formula  space group  system  theory  remark  result  measured
delta-TiN  -  +2% uniaxial strain along [001], other dimensions held  WC  -  density of states within about 0.2 eV of the Fermi level 0.433 states/eV per atom; mean Fermi velocity 6.897 10⁵ m/s  -
delta-VN  -  -  r2SCAN meta-GGA  doubtful: it includes the strain energy of another functional's geometry  formation energy -1.16 eV per atom  formation enthalpy -217.9 kJ/mol (298 K, Kubaschewski thermochemical tables)
inverse spinel Mg2SnO4  Imma  -  r2SCAN meta-GGA  -  shear modulus (Hill average) 74.90 GPa; Young's modulus (Hill average) 192.0 GPa; Poisson's ratio (Hill average) 0.282; longitudinal speed of sound in a polycrystal 7.198 km/s; transverse speed of sound in a polycrystal 3.969 km/s  Mg2SnO4 (spinel, Fd-3m): longitudinal speed of sound 6.83 km/s (polycrystal), transverse speed of sound 3.91 km/s (polycrystal)
monoclinic lead molybdenum oxide (Pb2MoO5)  C2/m  +2% uniaxial strain along [010], other dimensions held  LAK  -  hole mass (harmonic mean over directions) 2.273 m_e  -
monoclinic SnSi2O6  C2  -0.8% biaxial strain in the (001) plane  DFT (PBEsol)  -  volume 13.9 Å³ per atom  -
orthorhombic potassium copper silver iodide (KCuAgI3)  Pmm2  -  DFT (PBE)  -  formation energy -0.71 eV per atom  -
trigonal magnesium cadmium tin oxide (MgCd2SnO4)  P3m1  -  r2SCAN meta-GGA  -  density of states within about 0.2 eV of the Fermi level 0.064 states/eV per atom  -
gray As  R-3m  -  r2SCAN+rVV10  -  shear modulus (Hill average) 30.10 GPa; Young's modulus (Hill average) 73.46 GPa; energy relative to the Cmce structure -4.46 meV/atom; Poisson's ratio (Hill average) 0.220  Young's modulus 75.8 GPa
omeiite (OsAs2)  Pnnm  -  MACE-MPA-0+D3(BJ) (machine-learned potential)  -  bulk modulus 218 GPa  -
Ru2AsSi  Fm-3m  -  DFT-LDA  -  volume 13.0 Å³ per atom  -
gamma-Ni  -  -  DFT (PBE)  -  net magnetic moment 0.65 μB per atom  saturation moment per atom 0.61 μB (fcc, 298 K)
orthorhombic WGeO4  Pnna  -  r2SCAN meta-GGA  -  formation energy -1.95 eV per atom  -
zinc-blende Sn0.5Ge0.5  -  -  revPBE  -  volume 31.3 Å³ per atom  -
tetragonal MgPdGa6 intermetallic  P4/mmm  -  DFT (PBE)  -  formation energy -0.19 eV per atom  -
tetragonal ordered W0.5Mo0.5Si2  I41/amd  -  r2SCAN meta-GGA  -  formation energy -0.39 eV per atom  -
orthorhombic tantalum niobium tungsten selenide (TaNbW2Se8)  Pmm2  -0.8% biaxial strain in the (010) plane  rev-vdW-DF2  -  lattice constant a 3.346 Å; lattice constant b 12.99 Å; lattice constant c 5.805 Å; density 8.379 g/cm³; mean distance to the nearest neighbour 2.568 Å; shortest distance from Ta to its first shell of neighbours 2.576 Å  -
trigonal Cd3Se2Te  P3m1  P3m1 order with 33% unlike pairs  r2SCAN meta-GGA  -  computed smallest direct gap 0.570 eV  -
CuCdGa4Bi4  C222  at 4.5 GPa  r2SCAN meta-GGA  -  density of states within about 0.2 eV of the Fermi level 0.390 states/eV per atom  -
rhombohedral Ca2NI  R-3m  -3% uniaxial strain along [11-20], other dimensions held  CHGNet 0.3.0 (machine-learned potential)  -  energy relative to the unstrained cell 8.165 meV/atom; uniaxial stress, positive in tension -3.722 GPa  -
ScAsO4  I-4  on the lattice of AlAsO4  DFT (PBE)  -  lowest optical phonon at the zone centre (negative if imaginary) 113.7 cm⁻¹  -
monoclinic KSrAu2Al2 intermetallic  Cm  -  DFT (PBE)  -  density of states within about 0.2 eV of the Fermi level 0.396 states/eV per atom  -
γ-P3N5  -  -  r2SCAN meta-GGA  -  volume 9.3 Å³ per atom  volume 9.25 Å³/atom (diffraction)
orthorhombic lithium aluminum tantalum oxide (Li4AlTaO6)  Amm2  +1.5% biaxial strain in the (100) plane  DFT-LDA  -  computed smallest direct gap 3.532 eV  -
GeSc2Se2Te2  Imm2  -  DFT (PBE)  -  formation energy -0.97 eV per atom  -